According to a learned potential, on a structure that the potential relaxed and DFT didn't, tetragonal CoNb2O6 in P42/mnm, #136 has a V_MLIP (MLIP-relaxed geometry, not DFT-relaxed) of 11.32 Å3/atom, a ΔE_f with both energy and relaxation from an ML potential instead of DFT of -2.534 eV/atom and a ΔE_MLIP vs. competing phases (MLIP-relaxed, not DFT-relaxed) of 33 meV per atom. Measurements on CoNb2O6 (Pbcn) find a volume of 11.32 Å³/atom (diffraction).

At the DFT (r2SCAN) level, tetragonal Na4AgHg2Cd in P-4m2, #115 shows a volume of 22.7 Å3/atom.

At the DFT (r2SCAN) level, rhombohedral Rb2Yb2Pt7 in R-3m, #166 shows a largest local moment of 0.33 μ_B, a μ_0M of 0.03 T, an abs(P(E_F)) of 62 % and an energy change from FM to the most stable non-FM ordering of 0.0 meV per magnetic atom.

According to DFT (r2SCAN), hexagonal SrNi in P63/mmc, #194 has a density of 4.74 g/cc, a decomposition energy ΔE_d (compound minus competing phases) of 95 meV per atom, an E_coh of 3.17 eV/atom and a DOS at the Fermi level of 0.42 per eV per atom.

At the DFT (r2SCAN) level, triclinic Sm3MnFe2O9 in P1, #1 (remark: 4f moments left out; the magnetic order is undecided) shows a largest local moment of 3.80 μ_B, a μ_0M of 0.24 T, an abs(P(E_F)) of 11 % and an energy change from FM to the most stable non-FM ordering of -128 meV per magnetic atom.

At the the RPA on formation and cohesion (on PBEsol's orbitals) level, CaSn3 in Pm-3m shows an E_coh (RPA) of 3.07 eV/atom.

According to r2SCAN+D4, triclinic SiHIF2 in P-1, #2 has a volume of 21.3 Å3/atom.

At the r2SCAN+U level, KNiZrF7 in Cmcm shows an E_form of -3.35 eV/atom.

At the RPBE against the same mixture level, LaZn2Ga2 in I4/mmm (compare: mixture) shows a RPBE formation energy with respect to the mixture of competing phases of -19 meV per atom.

According to r2SCAN+rVV10, monoclinic Ni2HfTe3 in P21/m, #11 has a density of 7.90 g/cc, a decomposition energy ΔE_d (compound minus competing phases) of 14 meV per atom, an E_coh of 4.55 eV/atom and a DOS at the Fermi level of 0.64 per eV per atom.

At the DFT (r2SCAN) level, tetragonal Ti2VFe3C in I41/amd, #141 shows a net spin moment of 0.67 μ_B/atom.

According to r2SCAN+rVV10, orthorhombic Sr2CuO3 in Immm, #71 has a volume of 14.3 Å3/atom. In the lab, it shows a volume of 14.54 Å³/atom (diffraction).